| formula | symmetry | case | method | remark | result | experiment |
|---|---|---|---|---|---|---|
| Ti2TaNbCo4Al4 | Cm | - | AM05 | doubtful: it includes the strain energy of another functional's geometry | mixing enthalpy with respect to Amm2 TiTaCo2Al2 and Amm2 TiNbCo2Al2 -0.304 meV/atom | - |
| fluorite-type radium fluoride (110) | - | slab thickness = 6.7 Å | HSE06 | - | E_vac − E_VBM 7.4 eV | - |
| Os2AlInO8 | P-1 | - | WC | - | density of states within about 0.4 eV of the Fermi energy 0.528 states/eV per atom; degree of spin polarisation around EF -6.42 %; largest on-site spin moment 0.801 Bohr magnetons | - |
| In4Ga4P3As5 | Pm | neutral As-on-In antisite (site 4 of 4), 32-atom cell, from the pure elements | SevenNet-l3i5 (machine-learned potential) | - | E_f 0.9 eV | - |
| CoAg2Cu | P3m1 | palladium incorporated on the copper sublattice (next to 3 Ag and 9 Cu), x_Pd = 16.7% | PBEsol | - | density of states within about 0.4 eV of the Fermi energy 0.610 states/eV per atom; degree of spin polarisation around EF -49.14 %; cell spin magnetic moment 10.22 Bohr magnetons; largest on-site spin moment 1.789 Bohr magnetons | - |
| Na4GaI5 (110) | C2/m | slab thickness = 8.6 Å | PBEsol | - | EA 2.3 eV | - |
| MgPtPdGe | F-43m | neutral Ge vacancy, 32-atom cell, from the pure elements | PET-MAD-S 1.6 (machine-learned potential) | - | E_f 0.7 eV | - |
| Hf2Zn | I4/mmm | (100) surface, 9.6 Å film | HSE06 | - | calculated band gap 0.0 eV | - |
| CdGa5Al5O16 | Cm | Sn substituting for Ga (site 3 of 4), 1 in 5 | r2SCAN | - | unit cell dimension a 10.31 angstrom; cell length b 5.907 angstrom; length of lattice vector c 9.982 angstrom; mean distance between the dopant and its 6 nearest neighbours 2.093 angstrom; atomic volume change ΔΩ/Ω0 4.339 % | - |
| Hf2MnB2 (101) | P4/mbm | slab thickness = 8.7 Å | r2SCAN | doubtful | surface energy σ 3.0 J/m^2 | - |
| β-molybdenum digermanide | - | - | OFR2 | doubtful: the average over energy may be far from the value at the Fermi level itself, and can even change the other way | density of states within about 0.4 eV of the Fermi energy 0.236 states/eV per atom | - |
| TiCu2Al | P2/m | neutral Ti-on-Al antisite, 36-atom cell | r2SCAN | - | mean outward displacement of first-shell atoms from the defect site 0.039 angstrom; max. displacement of host atoms 0.162 angstrom | - |
| BaPt2P3 | P21/c | Ir substituting for Pt (site 1 of 3), 1 in 8 | PBEsol | - | calculated E_gap (HOMO-LUMO) 0.000 eV | - |
| Ti2Nb4CN5 | P1 | oxygen incorporated on the nitrogen sublattice (site 1 of 5), on 1 of 15 sublattice sites | HSE12s | - | density of states within about 0.4 eV of the Fermi energy 0.325 states/eV per atom | - |
| MnTe4 | P4/mcc | - | rev-vdW-DF2 | not the ground state | volume per atom 28 Å^3/atom | - |
| FeCo2Pt3Ni2 (110) | P4mm | slab thickness = 3.8 Å | r2SCAN | - | magnetic moment 1.3 μB per atom | - |
| In2GaAlAs4 | Pm | - | HSE06 | - | calculated widest gap in the density of states around EF 0.854 eV; calculated E_gap (HOMO-LUMO) 0.854 eV | - |
| MgIrGe | P4/nmm | - | LDA | - | density of states within about 0.2 eV of the Fermi energy 0.415 states/eV per atom | - |
| Mn5Si3-type Zr5Si3 | - | bismuth incorporated on the zirconium sublattice (8-fold site), x_Bi = 5% | vdW-DF3-opt1 | - | density of states within about 0.4 eV of the Fermi energy 0.595 states/eV per atom | - |
| CaRuNiGa2 (100) | I-4m2 | slab thickness = 6.2 Å | vdW-DF2 | - | workfunction 3.8 eV | - |
| Fr2RbSb (0001) | P63/mmc | slab thickness = 6.0 Å | HSE06 | - | E_vac − E_VBM 2.1 eV | - |
| Pd6NiAu2Sn6 | P3m1 | In substituting for Sn (site 4 of 6), 1 in 18 | PBEsol | - | density of states within about 0.4 eV of the Fermi energy 0.413 states/eV per atom | - |
| ZrRhP | Pnma | gold incorporated on the rhodium sublattice, on 1 of 8 sublattice sites | LDA | doubtful: it includes the strain energy of another functional's geometry | substitution energy 2.2 eV | - |
| magnesium telluride (MgTe) | R-3m | - | HSE06+D3 | - | calculated Eg^dir 3.012 eV | MgTe (F-43m): band gap = 3.6 eV |